| Crystal | Space group | System | Method | Remark | Result | measured |
|---|---|---|---|---|---|---|
| FeB-type TiSi | Pnma | -0.5% biaxial strain in the (001) plane | r2SCAN | - | V/N 15 A^3/atom | - |
| Cd3PbTe4 | Cm | - | r2SCAN | - | V/N 36 A^3/atom | - |
| CH4 | I-43m | at 2 GPa | r2SCAN+D3(BJ) | doubtful: two programs disagree under rVV10 | V/N 7 A^3/atom | - |
| InRh2Zn | Fm-3m | - | MS-PBEl | - | electronic density of states near the Fermi level (within about 0.2 eV) 0.307 states/eV per atom; average Fermi velocity 7.220 10⁵ m/s | - |
| NiAgAl4 | P4/mmm | - | HSE06 | - | bulk modulus B_0 95 GPa | - |
| TaNi | P21/m | - | PET-OMat-S (machine-learned potential) | - | minimum optical phonon frequency ω_min at the Γ point (imaginary modes negative) 91.77 cm^-1 | - |
| wurtzite CdO | - | +1.5% (10-10) biaxial strain | vdW-DF3-opt2 | without LO-TO splitting | highest optical phonon frequency at Γ 431 cm^-1 | unstrained CdO (rocksalt, Fm-3m): highest zone-centre phonon 262 cm⁻¹ (infrared measurements) |
| ScYN2 | C2/m | - | PBEsol | - | VRH shear modulus G 138.5 GPa; Young's modulus (Voigt–Reuss–Hill average) 332.3 GPa; VRH Poisson's ratio 0.200; aggregate compressional wave velocity V_P 8.382 km s⁻¹; v_t (polycrystal) 5.134 km s⁻¹; Debye temperature from elastic wave velocities 721.6 K | - |
| La2Si2O7 | C2/m | - | r2SCAN | - | E_form -3.4 eV/atom | - |
| IrSbP | P21/c | - | LDA | doubtful | hole effective mass (harmonic mean over directions) 0.442 m_0 | - |
| BeAgAuGeS4 | I-4 | - | r2SCAN | - | minimum optical phonon frequency ω_min at the Γ point (imaginary modes negative) -48.45 cm^-1 | - |
| HgBa3N2O | P4/mmm | - | HSE06 | - | bulk modulus B_0 61 GPa | - |
| Sr2TiGeO6 | Fm-3m | - | OFR2 | - | theoretical min. direct gap 2.894 eV | - |
| CdSrSi | I-4m2 | in the unit cell of SrAgSi | PBEsol | - | phonon-induced electrical resistivity parallel to the basal plane at 300 K 48.77 μΩ-cm; c-axis electron-phonon resistivity at 300 K 94.47 μΩ-cm; EPC constant λ 0.469; electron mean free path at 300 K 4.238 nm | - |
| AlHf4TiC2 | P-6m2 | - | MACE-MPA-0 (machine-learned potential) | - | minimum optical phonon frequency ω_min at the Γ point (imaginary modes negative) 42.64 cm^-1 | - |
| SrPt2GeAl | I-4m2 | - | HSE06 | - | bulk modulus B_0 96 GPa | - |
| PtHfS2Se2 | C2/m | - | rVV10 | doubtful: the gap is so narrow that the bands may be crossed or inverted | theoretical min. direct gap 0.452 eV | - |
| ZnSn2PbSe2S2 | Cm | - | PBEsol | - | aggregate compressional wave velocity V_P 3.063 km s⁻¹; v_t (polycrystal) 1.616 km s⁻¹; Debye temperature from elastic wave velocities 182.5 K | - |
| SrZn2Pd3 | P6/mmm | - | SevenNet-l3i5 (machine-learned potential) | - | E_form -0.6 eV/atom | - |
| AlNa2I3 | Immm | - | PBEsol | - | v_t (polycrystal) 1.482 km s⁻¹; Debye temperature from elastic wave velocities 152.9 K | - |
| ordered In0.2Al0.8As0.8Sb0.2 | Imm2 | - | r2SCAN | - | length of lattice vector a 4.145 Å; unit-cell parameter b 4.145 Å; unit-cell parameter c 29.30 Å; ρ 4.250 g/cm^3; average nearest-neighbor distance 2.510 Å | - |
| Al2Cu4HfSr | P-6m2 | in the unit cell of CaHfCu4Al2 | rVV10 | - | theoretical band gap 0.0 eV | - |
| PdCs2F6 | P-3m1 | - | vdW-DF2 | - | E_form -2.4 eV/atom | - |
| delafossite CoPtO2 | - | - | SG4 | - | theoretical band gap 0.0 eV | band gap 0 eV (delafossite 3R, metallic, no gap) |